Calculations on Y4AgAl12 (Im-3m, #229) with r2SCAN yield a mean atomic volume of 19.2 Å^3/atom. Calculations on Y11Fe4Ga9 (Cmmm, #65) with r2SCAN yield a mean atomic volume of 21.4 Å^3/atom. With r2SCAN, we obtain for CaAgTeF (P4/nmm, #129) a mean atomic volume of 20.8 Å^3/atom. With r²SCAN+rVV10, we obtain for ZnSnSbAs (I212121) a mean atomic volume of 27.9 Å^3/atom. With r2SCAN, we obtain for TbNiAl2 (Cmcm, #63) a mean atomic volume of 17.8 Å^3/atom. Calculations on La4PtSi3 (Pmm2, #25) with r2SCAN yield a mean atomic volume of 26.1 Å^3/atom. With r2SCAN, we obtain for Mn2Si (P63/mmc) a mean atomic volume of 12.6 Å^3/atom. Calculations on La2Pt3ZnGe4 (P-4m2, #115) with r2SCAN yield a mean atomic volume of 19.5 Å^3/atom. Calculations on Cu2Au6Sn (C2/m) with r2SCAN yield a mean atomic volume of 17.0 Å^3/atom. Calculations on Zr2Ti4Co3N3 (C2/c, #15) with r2SCAN yield a mean atomic volume of 12.5 Å^3/atom. With r2SCAN, we obtain for MnGa2S4 (manganese gallium sulfide) (Pm, #6) a mean atomic volume of 21.9 Å^3/atom. Measurements on MnGa2S4 (C2/c) find a volume of 20.77 Å³/atom (diffraction). With r²SCAN+rVV10, we obtain for NaBi2PaS6 (R3) a mean atomic volume of 26.2 Å^3/atom. With r2SCAN, we obtain for La2CoCu (P2_1/m, #11) a mean atomic volume of 23.7 Å^3/atom. With r2SCAN, we obtain for Sc4AsPSe2 (P2/m, #10) a mean atomic volume of 20.1 Å^3/atom. With r²SCAN+rVV10, we obtain for K3CeSb2Te6 (C2/m, #12) a mean atomic volume of 36.1 Å^3/atom. With r2SCAN, we obtain for CaFe4Sn6 (I-42m, #121) a mean atomic volume of 20.4 Å^3/atom.